Calculated properties

HfNi2Si2 (space group I4/mmm) (+0.8% biaxial strain in the (001) plane) was studied in DFT (PBE), where its unit-cell parameter a equals 3.782 Å, its c-axis lattice parameter equals 9.608 Å, its crystal density equals 8.506 g cm⁻³, its mean nearest-neighbour (NN) spacing equals 2.396 Å, its d_min(Si–first shell) equals 2.267 Å and its maximum distance from Si to its first-shell neighbors equals 2.305 Å.

Within DFT (PBEsol), La3Sc3Tl2C2 (space group P-4m2, #115) (ε_biax = -3% in the (001) plane) is found to have a unit-cell parameter a of 4.659 Å, a c-axis lattice parameter of 9.998 Å, a crystal density of 7.532 g cm⁻³, a mean nearest-neighbour (NN) spacing of 2.528 Å, a d_min(Tl–first shell) of 3.197 Å and a maximum distance from Tl to its first-shell neighbors of 3.649 Å.

Mo4Te3 (space group R-3m, #166) was studied in DFT (PBE), where its unit-cell parameter a equals 3.307 Å, its c-axis lattice parameter equals 44.50 Å, its crystal density equals 9.061 g cm⁻³, its mean nearest-neighbour (NN) spacing equals 2.670 Å, its d_min(Te–first shell) equals 2.718 Å and its maximum distance from Te to its first-shell neighbors equals 3.307 Å.

Within DFT (PBEsol), cubic niobium(III) nitride (pressurized to 9 GPa) is found to have a unit-cell parameter a of 4.341 Å, a crystal density of 8.679 g cm⁻³, a mean nearest-neighbour (NN) spacing of 2.171 Å and an average Nb-site bond length (6 nearest neighbors) of 2.171 Å. In the lab, NbN (NaCl type, Fm-3m) at ambient pressure shows a density of 8.4 g/cm³. In the lab, NbN (rock salt, Fm-3m) at ambient pressure shows a = 4.42 Å.

BaO6BrCl (space group Cc, #9) (ε_biax = +0.8% in the (010) plane) was studied in DFT (PBEsol), where its unit-cell parameter a equals 12.20 Å, its unit cell dimension b equals 7.971 Å, its c-axis lattice parameter equals 8.474 Å, its crystal density equals 3.631 g cm⁻³, its mean nearest-neighbour (NN) spacing equals 1.717 Å and its d_min(Ba–first shell) equals 2.743 Å.

Within DFT (PBEsol), wurtzite boron nitride (ε_biax = +0.75% in the (0001) plane) is found to have a unit-cell parameter a of 2.561 Å, a c-axis lattice parameter of 4.201 Å, a crystal density of 3.453 g cm⁻³, a mean nearest-neighbour (NN) spacing of 1.570 Å, a d_min(N–first shell) of 1.570 Å and a maximum distance from N to its first-shell neighbors of 1.574 Å. In the lab, unstrained BN (w-BN, wurtzite-like, P63mc) shows a density of 3.49 g/cm³. In the lab, unstrained BN (wurtzite, P63mc) shows a = 2.55, c = 4.213 Å (after annealing).

Ba2ScTaO6 (space group Amm2, #38) (uniaxial strain ε = +0.5% along [010]) was studied in DFT (PBE), where its unit-cell parameter a equals 8.380 Å, its unit cell dimension b equals 5.906 Å, its c-axis lattice parameter equals 5.886 Å, its crystal density equals 6.801 g cm⁻³, its mean nearest-neighbour (NN) spacing equals 2.166 Å and its d_min(O–first shell) equals 1.955 Å.

Within PBE+U, BaEu2Ir4Ge16 (space group I4/mmm, #139) is found to have a unit-cell parameter a of 6.555 Å and a c-axis lattice parameter of 22.52 Å.

Within DFT (PBE), PtNiGeSi (space group P2_1/m, #11) (uniaxial strain ε = +1% along [100]) is found to have a unit-cell parameter a of 5.430 Å, a unit cell dimension b of 3.556 Å, a c-axis lattice parameter of 6.078 Å, a crystal density of 10.03 g cm⁻³, a mean nearest-neighbour (NN) spacing of 2.389 Å and a d_min(Ge–first shell) of 2.384 Å.

LiSbS2 (space group R-3m, #166) was studied in DFT (PBEsol), where its unit-cell parameter a equals 3.846 Å, its c-axis lattice parameter equals 18.53 Å, its crystal density equals 4.047 g cm⁻³, its mean nearest-neighbour (NN) spacing equals 2.689 Å, its d_min(Sb–first shell) equals 2.736 Å and its maximum distance from Sb to its first-shell neighbors equals 2.736 Å.

Within DFT (PBEsol), Mn9InGa2 (space group P-62m, #189) (remark: doubtful) is found to have a unit-cell parameter a of 4.505 Å, a c-axis lattice parameter of 8.082 Å, a crystal density of 8.750 g cm⁻³, a mean nearest-neighbour (NN) spacing of 2.446 Å, a d_min(In–first shell) of 2.601 Å and a maximum distance from In to its first-shell neighbors of 2.654 Å.

TiPd4Te6Se4 (space group P3m1, #156) was studied in rev-vdW-DF2, where its unit-cell parameter a equals 3.899 Å, its c-axis lattice parameter equals 26.57 Å, its crystal density equals 7.382 g cm⁻³ and its mean nearest-neighbour (NN) spacing equals 2.655 Å.

MgGd2Al3 (space group P6_3/mmc, #194) was studied in PBE+U, where its unit-cell parameter a equals 5.733 Å and its c-axis lattice parameter equals 9.260 Å.

Cu3Se2 (space group P-42_1m, #113) was studied in DFT (PBEsol), where its unit-cell parameter a equals 6.235 Å, its c-axis lattice parameter equals 4.336 Å, its crystal density equals 6.868 g cm⁻³, its mean nearest-neighbour (NN) spacing equals 2.420 Å, its d_min(Se–first shell) equals 2.399 Å and its maximum distance from Se to its first-shell neighbors equals 2.502 Å. Experiment gives it a = 6.402, c = 4.276 Å (umangite, tetragonal) and a density of 6.604 g/cm³ (umangite, tetragonal, 298 K, natural mineral).

ordered Mg0.5Zn0.5GeO3 (space group R3, #146) (ε_biax = +3% in the (0001) plane) was studied in DFT (PBEsol), where its unit-cell parameter a equals 5.119 Å, its c-axis lattice parameter equals 13.57 Å, its crystal density equals 5.354 g cm⁻³, its mean nearest-neighbour (NN) spacing equals 1.935 Å, its d_min(Zn–first shell) equals 2.015 Å and its maximum distance from Zn to its first-shell neighbors equals 2.015 Å.

ordered InSe0.5S0.5 (space group Pm, #6) (uniaxial strain ε = -3% along [100]) was studied in PBE+D3(BJ), where its unit-cell parameter a equals 6.642 Å, its unit cell dimension b equals 4.001 Å, its c-axis lattice parameter equals 8.605 Å, its crystal density equals 5.161 g cm⁻³, its mean nearest-neighbour (NN) spacing equals 2.557 Å and its d_min(Se–first shell) equals 2.636 Å.

TiSnS4 (space group P3m1, #156) was studied in PBE+D3(BJ), where its unit-cell parameter a equals 3.529 Å, its c-axis lattice parameter equals 11.48 Å, its crystal density equals 3.954 g cm⁻³ and its mean nearest-neighbour (NN) spacing equals 2.496 Å.

Within DFT (PBE), KSrCO3F (space group P-6m2, #187) (ε_biax = +1% in the (0001) plane) is found to have a unit-cell parameter a of 5.380 Å, a c-axis lattice parameter of 4.749 Å, a crystal density of 2.869 g cm⁻³, a mean nearest-neighbour (NN) spacing of 1.849 Å, a d_min(Sr–first shell) of 2.374 Å and a maximum distance from Sr to its first-shell neighbors of 2.702 Å. When unstrained KSrCO3F (P-6m2) is measured, a = 5.26, c = 4.696 Å (293 K, diffraction).

Within DFT (PBE), Co4MgGe (space group P-6m2, #187) (pressurized to 15 GPa) is found to have a unit-cell parameter a of 4.022 Å, a c-axis lattice parameter of 4.777 Å, a crystal density of 8.255 g cm⁻³, a mean nearest-neighbour (NN) spacing of 2.338 Å, a d_min(Ge–first shell) of 2.322 Å and a maximum distance from Ge to its first-shell neighbors of 2.607 Å.

Within DFT (r2SCAN), Ga3Al3N5P (space group P3m1, #156) is found to have a unit-cell parameter a of 3.249 Å, a c-axis lattice parameter of 16.07 Å, a crystal density of 4.422 g cm⁻³ and a mean nearest-neighbour (NN) spacing of 1.945 Å.

Ni2SbO5 (space group I41/amd) was studied in PBE+U, where its unit-cell parameter a equals 5.776 Å and its c-axis lattice parameter equals 12.73 Å.

Hf2Si3C5 (space group P3m1) (+2% biaxial strain in the (11-20) plane) was studied in DFT (PBEsol), where its unit-cell parameter a equals 3.297 Å, its c-axis lattice parameter equals 13.80 Å, its crystal density equals 6.508 g cm⁻³, its mean nearest-neighbour (NN) spacing equals 1.973 Å, its d_min(Si–first shell) equals 1.879 Å and its maximum distance from Si to its first-shell neighbors equals 2.009 Å.

Within DFT (PBEsol), ordered Sc0.4In0.2Al0.4N (space group R-3m, #166) is found to have a unit-cell parameter a of 3.077 Å, a c-axis lattice parameter of 37.74 Å, a crystal density of 5.292 g cm⁻³, a mean nearest-neighbour (NN) spacing of 2.148 Å, a d_min(In–first shell) of 2.290 Å and a maximum distance from In to its first-shell neighbors of 2.290 Å.

ordered Hf0.25Zr0.5Ti0.25O2 (space group Amm2, #38) was studied in DFT (PBE), where its unit-cell parameter a equals 3.569 Å, its unit cell dimension b equals 7.110 Å, its c-axis lattice parameter equals 10.57 Å, its crystal density equals 6.648 g cm⁻³ and its mean nearest-neighbour (NN) spacing equals 2.007 Å.